{"compound": "ordered Ga0.8Al0.2P (11-20)", "space_group": "R3m", "system": "3.8 Å thin film", "method": "PET-OMat-S (machine-learned potential)", "surface energy [J/m2]": 0.61}
{"compound": "CoNbO4", "space_group": "C2/m", "method": "PET-OMAD-S (machine-learned potential)", "volume [Å³/atom]": 11.6, "lab value": "volume = 11.76 Å³/atom (diffraction)"}
{"compound": "orthorhombic germanium(II) selenide", "system": "nanosheet, 3 monolayers", "method": "rev-vdW-DF2", "electron affinity [eV]": 3.84, "lab value": "GeSe (Pnma): electron affinity = 4.27 eV (ionisation energy less the band gap)"}
{"compound": "Ge3Si", "space_group": "C2/m", "method": "DFT (PBEsol)", "calculated band gap [eV]": 0.28}
{"compound": "β-anhydrous magnesium chloride", "system": "neutral Cl-site vacancy, +1% biaxial strain in the (0001) plane, 27-atom supercell", "method": "r²SCAN+D3(BJ)", "net spin moment of the cell [μB]": 1, "largest spin moment on one atom [μB]": 0.040}
{"compound": "ordered Mg0.5Zn0.5O (11-20)", "space_group": "P3m1", "system": "9.8 Å thin film", "method": "DFT (PBEsol)", "surface energy [J/m2]": 1.23}
{"compound": "lithium iodate", "space_group": "P63", "method": "DFT (r2SCAN)", "calculated band gap [eV]": 3.96, "lab value": "band gap = 4.37 eV (room-temperature experimental gap)"}
{"compound": "cadmium monoxide", "space_group": "Fm-3m", "system": "Cr dopant on a Cd site, with 12.5% chromium", "method": "hybrid DFT (HSE06)", "remark": "doubtful: differences from other cells or methods may come from unequal k-meshes, smearings or other settings", "net spin moment of the cell [μB]": 3.926}
{"compound": "elemental thallium", "space_group": "P63/mmc", "system": "substitutional Sn dopant, on 1 of 36 sublattice sites", "method": "PET-OMat-S (machine-learned potential)", "substitution energy [eV]": 0.02}
{"compound": "Nb2W2Al11Zn", "space_group": "Cm", "system": "near configuration", "method": "DFT (PBEsol)", "density of states within about 0.4 eV of the Fermi level [states/eV per atom]": 0.280, "interaction energy of the pair (negative for attraction) [eV]": 0.152}
{"compound": "ordered Ge0.125Si0.875", "space_group": "Amm2", "system": "As dopant on a Ge site, on 1 of 4 sublattice sites", "method": "DFT (PBEsol)", "lattice constant a [Å]": 3.868, "lattice constant b [Å]": 7.724, "lattice constant c [Å]": 10.91, "mean distance from the doped site to its 4 nearest neighbours [Å]": 2.425, "change in volume per atom [%]": -0.356}
{"compound": "Si4Ge3C", "space_group": "Cm", "method": "PET-MAD-S 1.6 (machine-learned potential)", "energy of formation [eV/atom]": 0.24}
{"compound": "Te2GeO6 (010)", "space_group": "P21/c", "system": "13.8 Å thin film", "method": "DFT (PBEsol)", "surface energy [J/m2]": 0.80}
{"compound": "columbium (111)", "system": "5.6 Å thin film", "method": "EAM (force field)", "surface energy [J/m2]": 2.46, "lab value": "Nb (Im-3m): mean surface energy = 2.1 J/m² (high temperature, near melting point)"}
{"compound": "alpha-cristobalite-like CO2", "space_group": "P41212", "system": "B substituting for C, 25% B", "method": "PBE+D3(BJ)", "calculated widest gap near the Fermi level [eV]": 6.618, "calculated gap between filled and empty levels [eV]": 0.000}
{"compound": "TaS2", "space_group": "R-3m", "system": "sheet, 2 layers", "method": "r²SCAN+rVV10", "work function [eV]": 5.17, "lab value": "TaS2 (P63/mmc): work function = 5.6 eV"}